Calculated properties

Within DFT-r2SCAN, ZrN [P63/mmc] is found to have a lowest optical phonon at the zone centre (negative if imaginary) of 177.7 cm⁻¹.
Within GFN1-xTB (tight binding), AlGaP$_2$ [P3m1, no. 156] (at 4 GPa) is found to have a volume of 20.8 Å³ per atom.
BiLiGe$_2$O$_6$ [P4/mmm, no. 123] was studied in SevenNet-0 (machine-learned potential), where its elastic constant C44 equals 95.51 GPa, its Poisson's ratio (Hill average) equals 0.271, its longitudinal speed of sound in a polycrystal equals 6.452 km/s, its transverse speed of sound in a polycrystal equals 3.616 km/s and its elastic Debye temperature equals 539.4 K.
ZrTiN2 [P4/mmm] was studied in DFT-PBEsol, where its volume equals 10.7 Å³ per atom.
WMoAgAl5 [P4/mmm] ((100)-plane biaxial strain: +1.2%) was studied in DFT-r2SCAN, where its volume equals 15.5 Å³ per atom.
Within DFT-PBE, antiperovskite Mn$_4$N [Pm$\bar{3}$m, no. 221] (remark: doubtful) is found to have a volume of 10.5 Å³ per atom. When Mn4N (Pm-3m) is measured, the volume is 11.57 Å³/atom (diffraction).
SnHfSe$_4$ [P$\bar{3}$m1, no. 164] (-0.8% biaxial strain in the (0001) plane) was studied in HSE06@PBE, where its calculated smallest direct gap equals 1.648 eV.
Within DFT-PBEsol, Co$_7$Mn [P4/mmm, no. 123] (+1% biaxial strain in the (001) plane) is found to have a density of states within about 0.2 eV of the Fermi level of 1.276 states/eV per atom, a spin polarisation near the Fermi level of -60.77 %, a largest spin moment on one atom of 2.823 μB, an energy relative to the unstrained cell of 0.916 meV/atom and a mean in-plane stress, positive in tension of 1.535 GPa.
Within DFT-PBE, Sn$_2$GeTe$_3$ [P$\bar{3}$m1, no. 164] (+1.6% uniaxial strain along [1-100]) is found to have a lattice constant a of 4.473 Å, a lattice constant c of 10.80 Å, a density of 6.203 g/cm³, a mean distance to the nearest neighbour of 3.112 Å, a shortest distance from Te to its first shell of neighbours of 3.041 Å and a longest distance from Te to its first shell of neighbours of 3.195 Å.
Within revPBE, In$_3$B$_5$N$_8$ [C2, no. 5] is found to have a calculated smallest direct gap of 2.265 eV.
CdSrO2 [P4/mmm] was studied in DFT-PBEsol, where its elastic constant C33 equals 130.0 GPa, its elastic constant C44 equals 13.44 GPa and its Poisson's ratio (Hill average) equals 0.319.
beta-AlLi was studied in DFT-PBEsol, where its density of states within about 0.2 eV of the Fermi level equals 0.178 states/eV per atom, its mean Fermi velocity equals 5.497 10⁵ m/s, its Drude plasma energy (mean over directions) equals 3.025 eV and its resistivity times mean free path, ρλ (mean over directions) equals 30.90 10⁻¹⁶ Ω m².
Bi$_2$Sn$_6$AuNi [C2, no. 5] (-1.5% biaxial strain in the (010) plane) was studied in rev-vdW-DF2, where its density of states within about 0.2 eV of the Fermi level equals 0.441 states/eV per atom.
β-tridymite SiO2 [P63/mmc] (+1.6% uniaxial strain along [0001]) was studied in DFT-PBEsol, where its mean transverse strain equals -0.428 %.
Within DFT-PBE, NbTaLi$_2$O$_6$ [R3, no. 146] (+0.75% biaxial strain in the (0001) plane) is found to have a volume of 11.6 Å³ per atom.
WLiO$_3$ [R$\bar{3}$c, no. 167] was studied in r2SCAN+D3(BJ), where its elastic constant C33 equals 278.5 GPa and its elastic constant C44 equals 126.7 GPa.
Ga4Te2SeS [Pm] was studied in PBE+D3(BJ) (remark: doubtful), where its mean electronic relative permittivity equals 9.029 and its long-wavelength refractive index (mean over directions) equals 3.005.
Within r2SCAN+rVV10, PtMoS$_4$ [C2/m, no. 12] is found to have a volume of 18.8 Å³ per atom.
Within SevenNet-0+D3(BJ) (machine-learned potential), GaSBr [Pmmn, no. 59] is found to have a bulk modulus of 26 GPa.
LiNbO3-type TiMgO$_3$ was studied in HSEsol, where its calculated smallest direct gap equals 5.198 eV. Experimentally, TiMgO3 (R-3) has a band gap of 3.7 eV (298 K).
Within rigid-ion Morse (force field), Mg2Zn3O5 [R3m] is found to have a bulk modulus of 139 GPa.
Cr$_2$BiYO$_6$ [R3, no. 146] (+3.6% biaxial strain in the (0001) plane) was studied in WC, where its largest spin moment on one atom equals 2.860 μB.
Within CHGNet 0.3.0+D3(BJ) (machine-learned potential), InTe [P6$_3$/mmc, no. 194] (remark: doubtful: it relaxed to a cell whose proportions differ from the given one's by over 8%; without LO-TO splitting) is found to have a highest zone-center phonon frequency of 176 cm⁻¹.
Within DFT (LDA), ZnPbNCl [P3m1, no. 156] is found to have a formation energy of -0.34 eV per atom.
CuAu-I ordered GaInAs$_2$ was studied in DFT-PBE (remark: doubtful), where its shear modulus (Hill average) equals 28.95 GPa, its Young's modulus (Hill average) equals 73.61 GPa, its elastic constant C11 equals 93.57 GPa, its elastic constant C12 equals 27.02 GPa, its elastic constant C13 equals 39.47 GPa and its elastic constant C33 equals 83.63 GPa.
Within DFT-HSE06, CuAgI$_2$ [P3m1, no. 156] is found to have a calculated band gap of 2.50 eV.
TiMo3Se3Te5 [P3m1] (+3% biaxial strain in the (0001) plane) was studied in rev-vdW-DF2, where its strain normal to the (0001) plane equals -1.558 %.
Within DFT-PBEsol, HgZnCd$_4$Te$_6$ [Pm, no. 6] (+2.25% uniaxial strain along [010]) is found to have a hole mass (harmonic mean over directions) of 0.113 m_e, an energy relative to the unstrained cell of 2.105 meV/atom and a uniaxial stress, positive in tension of 0.903 GPa.
Within DFT-PBEsol, Al$_3$NO$_3$ [R$\bar{3}$m, no. 166] is found to have a formation energy of -2.60 eV per atom.
ZnCdO$_2$ [P3m1, no. 156] (+2.25% biaxial strain in the (0001) plane, other dimensions held) was studied in PET-OMat-S (machine-learned potential), where its energy relative to the unstrained cell equals 9.505 meV/atom and its mean in-plane stress, positive in tension equals 4.445 GPa.
Si$_7$C$_3$Ge$_4$ [Imm2, no. 44] (at 2.5 GPa) was studied in DFT-PBEsol, where its density of states within about 0.4 eV of the Fermi level equals 0.125 states/eV per atom.
CoPt2NiSi2 [R3m] (at 5 GPa) was studied in DFT-r2SCAN, where its change in volume equals -2.382 %.